Simulation summary

r2SCAN predicts that a Mo3ZrO8(0001) slab in P-3m1 has a surface energy σ of 1.51 J/m^2.
r²SCAN+U gives TbCrO3 in Pnma a compression modulus of 209 GPa.
r2SCAN gives a ZnCu2Zr(110) slab in Fm-3m a surface energy σ of 1.82 J/m^2.
r2SCAN predicts that Nb2RhO6 in P42/mnm has a calculated electronic band gap of 0.00 eV.
HSE06 with spin-orbit coupling gives BiNaS2 in Fdd2 a calculated electronic band gap of 1.09 eV. Experiment gives BiNaS2 (alloy, Fm-3m) a band gap of 1.4 eV (nanostructure, optical absorption).
HSEsol gives Sr2Sb2O7 in Fd-3m a calculated minimum direct band gap of 0.28 eV, a ρ of 6.12 g cm⁻³ and an energy relative to the most stable decomposition products of 84 meV/atom.
r²SCAN+rVV10 predicts that CdCu2GeSe2S2 in C2 has a calculated electronic band gap of 0.46 eV.
r2SCAN gives ReMo5AsTe7 in P1 an enthalpy of formation of -0.23 eV atom⁻¹.
HSE06 gives Hg7MoAs6P6O in P1 a calculated electronic band gap of 0.74 eV.
r2SCAN predicts that a NbCa2O4(010) slab in Pbca has a surface energy σ of 0.94 J/m^2.
r²SCAN+rVV10 predicts that CsTa3SnSb4 in P6/mmm has a ρ of 8.06 g cm⁻³, a crystal binding energy relative to isolated atoms of 4.80 eV atom⁻¹ and a density of states at the Fermi level of 0.208 per eV per atom.
GW (G0W0@r²SCAN) predicts that CaO (start: r²SCAN) has a calculated electronic band gap of 6.45 eV. As measured, it has a band gap of 7.0 eV.
r2SCAN predicts that NbSi2P4 in P63/mmc has an atomic volume of 19.9 Å³/atom.
HSE06 predicts that zircon-type YAsO4 in I41/amd has a calculated minimum direct band gap of 6.11 eV.
r2SCAN predicts that Sc6InGa in P-6m2 has an atomic volume of 22.1 Å³/atom.
r2SCAN gives Ir2SnO6 in Pmma an atomic volume of 11.1 Å³/atom.
r2SCAN predicts that B2 AlSc (temperature: 300) (remark: without scattering by electrons; metallic, and in good metals electrons carry most of the heat; the lattice part leaves out scattering by electrons, so may be too high) has a lattice thermal conductivity along the most conductive direction at 300 K (BTE, r2SCAN) of 15.47 W/(m·K), a Tr(κL)/3 of the isotopically pure material at 300 K (BTE, r2SCAN functional) of 15.47 W/(m·K), a κL along a at 300 K (BTE, r2SCAN) of 15.47 W/(m·K), a component of the lattice thermal conductivity tensor along b at 300 K (DFT-r2SCAN, BTE) of 15.47 W/(m·K) and a lattice contribution to the c-axis thermal conductivity at 300 K from Boltzmann transport theory at the r2SCAN level of 15.47 W/(m·K).
r2SCAN gives Sn9As6OS2 in Cm a ρ of 5.98 g cm⁻³, an energy relative to the most stable decomposition products of 105 meV/atom, a crystal binding energy relative to isolated atoms of 3.28 eV atom⁻¹ and a density of states at the Fermi level of 0.08 per eV per atom.
the study of doping limits (r²SCAN, against HSE06's band edges) gives TiSrBaO4 in P4/nmm a VBM-referenced Fermi energy at the hole-doping limit of 0.98 eV and a depth of the n-type pinning level below the bottom of the conduction band of -1.30 eV.
r2SCAN gives ZrPbCa2O6 in P21/c an atomic volume of 13.2 Å³/atom.
r2SCAN predicts that a (011)-oriented surface of gadolinite-(Y) (FeBe2Y2Si2O10) has an ionization potential of 4.17 eV.
r2SCAN predicts that Hf5Ta2N10 in C2/m has a G-modulus of 83 GPa and a Young modulus of 209 GPa.
HSE06 gives Ga2SbS2 in P-3 a calculated electronic band gap of 1.49 eV.
r²SCAN+U, scaled to measurement predicts that ordered Mg0.75Hg0.25SO4 in P-4m2 has a Mn²⁺ emission energy (r2SCAN+U) of 2.64 eV.
HSE06 predicts that Al5AgS8 in F-43m has a calculated electronic band gap of 2.39 eV.
r²SCAN+rVV10 predicts that KTl3In4Te8 in P422 has a total magnetic moment per atom of 0.00 μB/atom.
r²SCAN+rVV10 gives half-Heusler SnPtZr a G-modulus of 72 GPa and a Young modulus of 186 GPa.
r²SCAN+U predicts that Ni8Nb15MoO48 in P1 (remark: the magnetic order is undecided) has a total magnetic moment per atom of 0.10 μB/atom.
r²SCAN+rVV10 predicts that Cs5Ga2Al3Te10 in I4/mcm has an atomic volume of 36.5 Å³/atom.
DD-r²SCANH with spin-orbit coupling gives Sn2PdCdO6 in Cmmm an energy by which the lowest direct gap exceeds the band gap with the DD-r2SCANH functional of 0.95 eV.
r2SCAN gives an Y2Po3(001) slab in Fddd a surface energy σ of 0.35 J/m^2.
r2SCAN gives BeAg2SiS4 in I-4 a ρ of 4.14 g cm⁻³ and a crystal binding energy relative to isolated atoms of 3.91 eV atom⁻¹.